Bi2Se3 (R-3m): theory against experiment

Lattice thermal conductivity at 300 K: calculated: Boltzmann equation in PET-MAD, on a structure that the potential relaxed and DFT didn't, by the Boltzmann equation in a learned potential 1.85 W/(m K) | expt.: 2.4 W/(m K) (thermal conductivity, 298 K); 1.8 W/(m K) (thermal conductivity, 300 K, less the electrons' part); 1.34 W/(m K) (thermal conductivity, 300 K)